First-principles data

vdW-DF2 predicts that CaAuAs (space group P63mc) has a volume of 24.8 Å³/atom. DFT-PBEsol predicts that Co2 Ni2 Sn1 U1 (space group Imm2, no. 44) ((100) biaxial strain, ε = +3.6%) has a calculated band gap of 0.00 eV. PET-MAD-S 1.6 (machine-learned potential) gives Cu2 S2 Si1 Te2 Zn1 (space group C2, no. 5) a formation energy of -0.44 eV/atom. DFT-PBEsol predicts that orthorhombic KAlO2 ((001) biaxial strain, ε = -1.6%) has an energy relative to the unstrained cell of 2.260 meV/atom and a mean in-plane stress, positive in tension of -1.612 GPa. rVV10 gives Mo1 S6 Sn1 Zr1 (space group P3m1, no. 156) a calculated band gap of 0.00 eV. DFT (LDA) predicts that Au1 Cl4 Tl1 (space group C2/m, no. 12) (at the lattice parameters of AuTlBr4) (remark: doubtful) has a mean electron effective mass of 1.35 m_e. DFT-PBEsol gives Au3 F8 Te1 (space group C222, no. 21) a density of 6.432 g/cm³, a mean distance to the nearest neighbour of 2.116 Å, a lattice constant a of 5.603 Å, a lattice constant b of 10.94 Å, a lattice constant c of 7.333 Å and a mean distance from the Au site to its 6 nearest neighbours of 2.446 Å. HSE06+D3 gives C10H6In2F4N4 (space group C2/m, no. 12) a mean electron effective mass of 1.30 m_e. PET-OMAD-S (machine-learned potential) gives Al3 Ga3 Pd4 (space group Pm, no. 6) (Pm site ordering, fraction of unlike pairs = 61%) (remark: without LO-TO splitting) a highest zone-center phonon frequency of 329 cm-1. PET-MAD-S 1.6 (machine-learned potential) gives Cs2RbMg12As9 (space group Cmmm) a formation energy of -0.83 eV/atom. hybrid DFT (HSE06) gives MgNdNi2P2 (space group P-3m1) a calculated band gap of 0.00 eV. hybrid DFT (HSE06) gives As1 Rh4 Zn3 (space group I4/mmm, no. 139) (remark: doubtful: it includes the strain energy of another functional's geometry) a formation energy of -0.64 eV/atom. hybrid DFT (HSE06) predicts that Nb1 Se4 Zr1 (space group P2/m, no. 10) (uniaxial [001] strain of +3%, laterally clamped) has a density of states within about 0.2 eV of the Fermi level of 0.301 states/eV per atom. PET-MAD-S 1.6 (machine-learned potential) predicts that Si1 W1 (space group P213, no. 198) (ε_[111] = +4.5%, uniaxial) has a volume of 14.5 Å³/atom. DFT-PBEsol predicts that Mg4 S1 Te5 Zn2 (space group P3m1, no. 156) has a volume of 23.5 Å³/atom. DFT-PBEsol predicts that chalcostibite CuSbS2 (space group Pnma) (at 4.5 GPa) has a hole mass (harmonic mean over directions) of 2.023 m_e. PET-OMat-S (machine-learned potential) gives Co4 Si4 Ta1 V3 (space group Pm, no. 6) a lowest optical phonon at the zone centre (negative if imaginary) of 129.9 cm⁻¹. hybrid DFT (HSE06) predicts that Co3 Ni1 S4 Se4 (space group C2/m, no. 12) has a density of states within about 0.4 eV of the Fermi level of 0.342 states/eV per atom. DFT (r2SCAN) gives C12H12Se4 (space group C2/m) (at 4.5 GPa) a mean electron effective mass of 0.75 m_e. DFT (r2SCAN) gives Au5 Pt1 (space group P-62m, no. 189) (ε_[1-100] = -2%, uniaxial) a volume of 17.1 Å³/atom. HSE06+BSE predicts that Cd1 F4 H2 (space group Fddd, no. 70) has a binding energy of the lowest direct exciton of 1.273 eV and a refractive index at 589 nm with excitons of 1.538. HSE06+D3 gives C7H5P (space group Pc, no. 7) (ε_[010] = +1%, uniaxial) (remark: doubtful: the cell may not be fully relaxed) a mean transverse strain of -0.240 %. HSE06+D3 gives Hf1 Pt2 S2 Se4 (space group P3m1, no. 156) ((0001) in-plane biaxial strain of -2.4%, no out-of-plane cell relaxation) a calculated band gap of 0.68 eV. hybrid DFT (HSE06) predicts that CaPb2S3 (space group P-3m1) (on the lattice of CaSn2S3) has a bulk modulus of 70 GPa. DFT-PBEsol gives K1 Na1 Nb2 Se6 (space group Pmm2, no. 25) a formation energy of -0.72 eV/atom. B3PW91 gives naphthalene (C10H8) (at p = 0.5 GPa) a calculated smallest direct gap of 4.361 eV. Experiment gives C10H8 (P21/c) at ambient pressure a band gap of 5.0 eV (lower end of the quoted range of measured gaps). PET-OMAD-S (machine-learned potential) gives C1 Si1 Ta2 (space group P63/mmc, no. 194) a shear modulus (Hill average) of 103.8 GPa, a Young's modulus (Hill average) of 267.8 GPa, an elastic constant C11 of 293.9 GPa, an elastic constant C12 of 136.4 GPa, an elastic constant C13 of 187.8 GPa and an elastic constant C33 of 320.3 GPa. LAK predicts that Ti4N3 (space group I4/mmm) (at 10 GPa) has a calculated band gap of 0.00 eV. r²SCAN+D3(BJ) predicts that InTe2 (space group P63/mmc) has a volume of 30.2 Å³/atom. SCAN predicts that KTaO3 (space group Pm-3m) has a calculated band gap of 2.59 eV. Measurements on KTaO3 (Pm-3m) find a band gap of 3.57 eV (cubic perovskite, electroreflectance). DFT (r2SCAN) predicts that Co4 Fe1 Ga5 (space group P4/mmm, no. 123) (remark: doubtful: two programs disagree under PBEsol) has an extinction coefficient at 589 nm of 2.642 and a refractive index at 193 nm of 2.657. r²SCAN+SOC predicts that N4 Ta1 Ti7 (space group P3m1, no. 156) has a formation energy of -1.40 eV/atom.